At the DFT-PBE level, FeMoB [Fmmm] (+2% biaxial strain in the (001) plane) shows a lattice constant a of 4.633 Å, a lattice constant b of 7.639 Å, a lattice constant c of 7.547 Å, a density of 8.088 g/cm³, a mean distance to the nearest neighbour of 2.300 Å and a shortest distance from Fe to its first shell of neighbours of 2.300 Å.

At the optB88-vdW level, Cd3HgS3Se [P3m1] shows a bulk modulus of 56 GPa.

According to MS2, NiCuAl [P3m1] (+3.6% biaxial strain in the (10-10) plane) has a density of states at the Fermi level of 0.524 states/eV per atom and a mean Fermi velocity of 4.956 10⁵ m/s.

At the PBE+D4 level, Zn5CaO6 [P31m] shows an electron effective mass of 0.20 electron masses.

According to r²SCAN+SOC, Li3CsS2 [P-3m1] (-2% biaxial strain in the (0001) plane) has an electron effective mass of 0.44 electron masses.

According to DFT-PBE, InAl [Fd-3m] has a density of states within about 0.4 eV of the Fermi level of 0.454 states/eV per atom.

Measurements on unstrained GaAs (F-43m) find a volume of 22.59 Å³/atom (diffraction). At the rev-vdW-DF2 level, cubic gallium arsenide (-1% biaxial strain in the (001) plane) shows a volume of 23.1 Å³ per atom.

Measurements on unstrained CuI (F-43m) find a band gap of 2.95 eV (298 K). At the DFT-PBE level, wurtzite copper(I) iodide (+0.8% uniaxial strain along [0001]) shows a calculated band gap of 1.14 eV.

Experiment gives unstrained C (Fd-3m) a volume of 5.67 Å³/atom (323 K, diffraction). At the GFN1-xTB (tight binding) level, carbon [R-3m] (-0.5% uniaxial strain along [11-20]) shows a volume of 8.6 Å³ per atom.

According to PET-OMat-S (machine-learned potential), Sn2Fe3Mn3 [P4mm] has a formation energy of 0.10 eV per atom.

According to r²SCAN+D4, AlIn2P2As [P3m1] has a calculated band gap of 1.17 eV.

According to DFT-PBEsol, CaSrF4 [P4/mmm] (remark: without LO-TO splitting) has a highest zone-center phonon of 372 cm⁻¹.

According to DFT-PBEsol, SnGe2SiO8 [Pmmm] has a formation energy of -1.93 eV per atom.

According to DFT-PBEsol, mercury selenide [F-43m] (on the lattice of HgS) has a mean distance to the nearest neighbour of 2.550 Å and a mean distance from the Se site to its 4 nearest neighbours of 2.550 Å.

At the DFT (LDA) level, InGa2AsSb2 [P3m1] (+0.75% shear strain between [0001] and [1-100]) shows a density of states within about 0.2 eV of the Fermi level of 0.077 states/eV per atom, an energy relative to the unstrained cell of 0.132 meV/atom and a shear stress of 0.201 GPa.

Experiment gives unstrained AlSb (F-43m) an electron mass of 0.3 m_e (mean value). At the DFT-PBE level, wurtzite aluminum antimonide [P63mc] (-4.5% biaxial strain in the (0001) plane) shows an electron effective mass of 0.28 electron masses.